First-principles data

According to HSE06, AlCrV2O6 [R3] has a highest magnetic moment on any atom of 2.43 Bohr magnetons, a spontaneous magnetization of 0.00 T and an energy gain of the FM state over the most stable alternative spin configuration of -17 meV per magnetic atom.

According to r2SCAN+rVV10, GeO2 [P-3m1] has a mean atomic volume of 10.8 A^3/atom. Experiment gives GeO2 (P42/mnm) a volume of 9.20 Å³/atom (diffraction).